{"compound": "LiCeMgHg", "space_group": "P4/nmm", "method": "r²SCAN", "volume [Å³ per atom]": 24.3}
{"compound": "cubic Tl3Lu", "space_group": "Pm-3m, #221", "method": "r²SCAN", "volume [Å³ per atom]": 25.9, "experimental value": "volume = 25.18 Å³/atom (diffraction)"}